Simulation summary

crystal; symmetry; case; observed; functional; remark; formation energy [eV/atom]
CoNi2Al2; Imm2; -; -; PBE; -; -0.26
Al3As2Sb; #156; -; -; PBE+D3; doubtful: it includes the strain energy of another functional's geometry; -0.33
Sn2ZnNi; #164; -; -; PET-OMat-S (machine-learned potential); -; -0.15
Sn3Ge5; #215; -; -; PET-MAD-S 1.6 (machine-learned potential); -; 0.04
MgCrO4; I41/amd; -; MgCrO4 (phase not stated): formation enthalpy = -318.3 kcal/mol, or -2.3 eV/atom; LAK; doubtful: it includes the strain energy of another functional's geometry; -2.18
ReK2I3Cl3; #42; -; -; SevenNet-0 (machine-learned potential); -; -1.07
Pt4Bi3Sb5; R3; -; -; vdW-DF-cx; doubtful: it includes the strain energy of another functional's geometry; -0.29
Ta3Te4S2; -; sheet; -; PBEsol; -; -0.54
α-NiS; #194; -; formation enthalpy = -92.8 kJ/mol, or -0.481 eV/atom (NiAs type, 298 K); PBEsol; -; -0.38
marcasite FeTe2; Pnnm; -; formation enthalpy = -17.2 kcal/mol (298 K); SevenNet-0 (machine-learned potential); -; -0.22
Co2MgS4; #227; -; -; SCAN; -; -0.86
MoW3O12; #75; -; -; PBE; doubtful: it includes the strain energy of another functional's geometry; -2.13
SrSbSe3; R-3; sheet, 1 layer; -; rev-vdW-DF2; doubtful: it includes the strain energy of another functional's geometry; -0.68
In4Pd; #68; -; -; PBEsol; doubtful: it includes the strain energy of another functional's geometry; -0.19
ReWS3Te; #11; sheet, 1L; -; PET-OMat-S (machine-learned potential); doubtful: it includes the strain energy of another functional's geometry; -0.43
TaN; #189; -; TaN (phase not stated): formation enthalpy = -242.62 kJ/mol (298 K); PBEsol; -; -1.33
Ni3Ru; #59; -; -; PBE; doubtful: it includes the strain energy of another functional's geometry; 0.12
PdSn4; Ccce; -; formation enthalpy = -135 kJ/mol; LDA; -; -0.26
SnHfS4; #88; -; -; WC; doubtful: it includes the strain energy of another functional's geometry; -0.96
Ga3P2As; #44; -; -; PET-OMAD-S (machine-learned potential); -; -0.37
Zn3CdMg2Se6; #157; -; -; PET-OMat-S (machine-learned potential); -; -0.86
ZnCd3S2Te2; #35; -; -; PBE+D4; -; -0.54
Ga6Te3Se2S; -; sheet; -; r2SCAN; -; -0.53
MoTiSr3O8; #160; -; -; revPBE; doubtful: it includes the strain energy of another functional's geometry; -2.65